demicheleite-(I) (BiSI)
functional: HSE06
remark: it relaxed far from the starting structure
calculated band gap: 2.60 eV
expt.: optical gap 1.64 eV (optical absorption)

CaTiSiO5 (C2/c)
functional: LDA
isotropic shear modulus: 69.8 GPa
isotropic Young's modulus: 179 GPa
isotropic Poisson's ratio: 0.284
elastic constant C11: 214 GPa
elastic constant C12: 83.9 GPa
elastic constant C13: 66.0 GPa

fcc Cu
functional: AM05
bulk modulus: 166 GPa
expt.: bulk modulus 137.8 GPa

α-KNO3 (Pnma)
functional: r2SCAN0
electronic permittivity: 2.01

ZnBaP<sub>2</sub>O<sub>7</sub> (P-1, no. 2)
functional: B3LYP
remark: of the electrons alone, at long wavelengths
refractive index: 1.63
birefringence: 0.0520

spinel ZnCr2S4 (Fd-3m)
functional: rVV10
volume: 18.2 Å³/atom
expt.: volume 17.78 Å³/atom (diffraction)

α-USi<sub>2</sub>
functional: B3LYP
lattice constant a: 3.990 Å
lattice constant c: 15.052 Å
expt.: a = 3.922, c = 14.154 Å (diffraction)

Ba<sub>5</sub>B<sub>3</sub>O<sub>9</sub>F (Pnma, no. 62)
functional: PBEsol
lattice constant a: 7.602 Å
lattice constant b: 14.700 Å
lattice constant c: 10.224 Å
expt.: a = 7.608, b = 14.83, c = 10.287 Å (293 K, diffraction, on the paper's own axes)

KB<sub>3</sub>O<sub>5</sub> (P2<sub>1</sub>/c, no. 14)
functional: PBEsol
volume: 12.2 Å³/atom

LiOH (P4/nmm)
functional: LDA
formation energy: -1.77 eV/atom
expt.: formation enthalpy -487.5 kJ/mol (298 K, reaction-solution calorimetry)

orthorhombic CsPbBr3 (Pnma)
functional: rev-vdW-DF2
remark: it relaxed far from the starting structure
lattice constant a: 8.510 Å
lattice constant b: 11.783 Å
lattice constant c: 7.893 Å
expt.: a = 5.874 Å (perovskite, on the paper's own axes)

MnBaF<sub>4</sub> (Cmc2<sub>1</sub>, no. 36)
functional: HSEsol
calculated least direct gap: 5.09 eV